Sc3Pd4Ge (No. 229) / r²SCAN / mean atomic volume: 17.1 Å^3/atom
BeSi4O9 (No. 39) / r²SCAN / bulk modulus: 57 GPa
La3AlO6 (No. 62) / HSE / calculated min. direct gap: 5.48 eV / ρ: 5.29 g/cm3 / ΔE vs. competing phases: 67 meV atom⁻¹
TiSn2O6 (No. 34) / HSE / ΔHf: -2.17 eV per atom
CuInZrSe2S (Pnma) / r2SCAN+rVV10 / modulus of rigidity: 24 GPa / Young's modulus (Y): 61 GPa
V3Ni9Cu2 (Cmmm) / r²SCAN / mean atomic volume: 10.9 Å^3/atom
NaLi2Sr2GaAs2Te2 (No. 14), V(Te)⁰ defect / r2SCAN+rVV10 / change in net magnetic moment per vacancy: 0.00 μ_B
Lu2YC (No. 156) / r2SCAN+D4 (remark: the magnetic order is undecided) / net magnetic moment μ: 0.00 μB/atom
Cs3Ga13As10 (R-3) / r²SCAN / bulk modulus: 52 GPa
CoVO4 (No. 9) / r2SCAN+U / bulk modulus: 190 GPa
BaAg2SiS4 (No. 121) / r²SCAN / clamped-ion permittivity ε∞ computed with the r2SCAN functional: 5.66
Cu2NiSn (No. 59), (100) face, slab: large / the study of adsorption in BEEF-vdW (on RPBE's structures) / standard deviation of the hydrogen adsorption energy over the BEEF-vdW ensemble: 0.10 eV / standard deviation of the sulfur adsorption energy over the BEEF-vdW ensemble: 0.18 eV / Bayesian error estimate (BEEF-vdW) for the difference in hydrogen and sulfur adsorption energies: 0.14 eV
La3GeTe2 (Fddd) / r2SCAN+rVV10 / net magnetic moment μ: 0.00 μB/atom
Hf2C (No. 136), (110) face / r²SCAN / WF: 3.54 eV
Al5GeP4 (No. 160) / r²SCAN / bulk modulus: 83 GPa
HfTa2Fe2CuInSb2 (No. 44), (130) face, non-spin-polarized / r²SCAN / γ_surf: 2.15 J m-2
K2Pd6Si (No. 225), (111) face / RPBE / adsorption energy of atomic oxygen at the GGA-RPBE level: 0.66 eV / ΔE_ads(CO) at the RPBE level: -1.76 eV / RPBE adsorption energy of O relative to that of CO: 2.42 eV
RbSn2Ge3 (No. 12) / r²SCAN / net magnetic moment μ: 0.00 μB/atom
cubic Gd2Ge2O7, ion: Cu, by: interstitial, directions: 1 / a search for hops corrected in HSE06 (with a learned potential, which alone relaxed some or all structures) (remark: here with no correction for the supercell's size) / copper interstitial migration energy along the most favorable pathway (HSE06): 1.84 eV
MgRu30Zn4Si (No. 2), (001) face, slab: large / RPBE / adsorption energy of atomic carbon at the GGA-RPBE level: 3.21 eV / adsorption energy of atomic oxygen at the GGA-RPBE level: -0.60 eV / RPBE adsorption energy of C relative to that of O: 3.81 eV
Sr3LaAs2Te (C2) / r²SCAN / mean atomic volume: 31.6 Å^3/atom
TiO2-II (Pbcn) / r2SCAN+U+rVV10 / calculated min. direct gap: 3.21 eV; vs observed: TiO2 (anatase, I41/amd): smallest direct gap 3.98 eV (experiment quoted from earlier work)
scheelite CaWO4 / r²SCAN / ΔHf: -2.88 eV per atom; vs observed: formation enthalpy -392.5 kcal/mol (298 K)
ErRh3Be2 (No. 74), (001) face / GGA-PBEsol / γ_surf: 2.08 J m-2
Pb2GeO4 (No. 135), (110) face / r²SCAN / γ_surf: 0.32 J m-2
Ti2MnFe (Fm-3m), (211) surface / r²SCAN / WF: 3.71 eV
Ti2W5N8 (No. 65) / LDA / mean atomic volume: 11.3 Å^3/atom
chalcopyrite AgGaSe2 / r2SCAN+rVV10 / bulk modulus: 60 GPa; vs observed: bulk modulus 65 GPa (chalcopyrite)
PrPaO4 (No. 141) / r2SCAN, harmonic / lowest zone-center optical phonon frequency from r2SCAN (imaginary modes shown as negative): 69 cm^-1 / highest q = 0 phonon frequency from the analytic part of the r2SCAN dynamical matrix: 632 cm^-1 / softest cell-doubling zone-boundary phonon in r2SCAN (imaginary frequencies given as negative): 63 cm^-1 / largest imaginary phonon frequency (r2SCAN, given as negative, 0 if none): 0 cm^-1 / highest phonon frequency calculated with r2SCAN: 632 cm^-1 / r2SCAN phonon frequency averaged over all modes: 313 cm^-1
CsSc4Ir12Zn2Sn2 (P4/mmm) / r²SCAN / net magnetic moment μ: 0.00 μB/atom
KBaTiTaO6 (No. 160) / r²SCAN / mean atomic volume: 12.9 Å^3/atom
LuV31C31H (No. 107) / r²SCAN / calculated E_gap: 0.00 eV